{"compound": "magnesium tetraboride", "space_group": "Pnma", "system": "ε_biax = -1.2% in the (100) plane", "method": "DFT-HSE06", "volume per atom [Å³ per atom]": 8.7, "experiment": "unstrained MgB4 (Pnma): volume 9.04 Å³/atom (diffraction)"}